Experiment gives Hf3N4 (I-43d) a band gap of 2.05 eV (soft X-ray absorption and emission spectroscopy). Experiment gives Hf3N4 (cubic (c-Hf3N4), I-43d) a band gap of 1.8 eV. When Hf3N4 (space group C2/m, no. 12) is calculated with HSE06 hybrid DFT, the computed least direct gap is 1.93 eV and the computed band gap with spin-orbit coupling is 1.89 eV.
When BiS2 (space group C2/m, no. 12) is calculated with r²SCAN+rVV10, the exfoliation energy is 40.1 meV/Å² and the exfoliation energy without the dispersion term is 23.1 meV/Å².